According to DFT (PBEsol), the (11-20) facet of yttrium orthoscandate (#156) (5.3 Å thick film) (remark: doubtful: it includes the strain energy of another functional's geometry) has a surface energy of 1.48 J/m².
According to DFT (PBEsol), the (010) facet of Co1 Pt2 Rh1 (#12) (5.4 Å thick film) has a surface energy of 2.45 J/m².
At the DFT (PBE) level, Hf5 N1 Si3 (#193) shows a density of states within about 0.4 eV of the Fermi level of 0.380 states/eV per atom.
At the r2SCAN meta-GGA level, a 2D sheet of ordered In0.5Ga0.5S shows an ionization potential of 6.56 eV.
In the lab, Zn (P63/mmc) shows a mean surface energy of 0.83 J/m² (solid at melting point). At the CHGNet 0.3.0 (machine-learned potential) level, the (10-10) surface of hcp Zn (P63/mmc) (9.1 Å film) shows a surface energy of 0.36 J/m².
In experiments on InSb0.5As0.5 (alloy, zinc blende, F-43m), the band gap is 0.11 eV (film, 5 K, magneto-infrared transmission). According to PBE+D3(BJ), the (11-20) facet of CuPt-ordered InSb0.5As0.5 (9.1 Å thick film) has a theoretical band gap of 0.67 eV.
According to PBEsol+D3(BJ), the (11-20) surface of AuAg (P-6m2) (5.8 Å film) has a work function of 4.67 eV.
According to r2SCAN meta-GGA, phosphorus at the boron position in B2 C1 Th1 (#166) (1 out of 12) has a lattice constant a of 6.745 Å, a lattice constant c of 11.60 Å, a mean distance from the doped site to its nearest neighbour of 1.689 Å and a change in volume per atom of 2.712 %.
At the DFT (PBE) level, Nb substituting for Ti in Ba2SnTiO6 (Fm-3m) (1 in 4) shows a lattice constant a of 8.259 Å, a mean distance from the doped site to its 6 nearest neighbours of 1.996 Å and a change in volume per atom of 2.477 %.
According to HSE06@PBE, the (11-20) facet of zinc silicon nitride (#166) (8.5 Å thick film) has an ionization potential of 6.19 eV.
At the DFT (PBEsol) level, CuIn2PS2 (I-4m2) shows a lattice constant a of 4.016 Å, a lattice constant c of 16.59 Å, a density of 4.820 g/cm³, a mean distance to the nearest neighbour of 2.408 Å and a shortest distance between two atoms of 2.307 Å.
At the DFT-LDA level, arsenic at the selenium position (site 2 of 3) in ordered CdS0.25Se0.75 (#8) (8.33% As-doped) shows a theoretical widest gap near the Fermi level of 0.268 eV and a theoretical gap between filled and empty levels of 0.000 eV.
According to r2SCAN meta-GGA, the (110) facet of alpha-moly disilicide (#139) (11.3 Å thick film) has a density of states at the Fermi level of 0.271 states/eV per atom.
According to optB88-vdW, a neutral interstitial hydrogen atom in Mo1 Nb1 Te4 (#187) (24-atom host supercell) has a density of states within about 0.4 eV of the Fermi level of 0.343 states/eV per atom.
According to DFT (PBE), the (110) facet of zincblende aluminium phosphide (#216) (7.7 Å thick film) (remark: doubtful: it includes the strain energy of another functional's geometry) has a surface energy of 0.89 J/m².
At the DFT (PBEsol) level, Pb3 S4 Sn1 (#221) shows a density of 7.160 g/cm³, a mean distance to the nearest neighbour of 2.931 Å, a lattice constant a of 5.862 Å, a mean distance from Pb to its 6 nearest neighbours of 2.931 Å and a mean distance from Sn to its 6 nearest neighbours of 2.931 Å.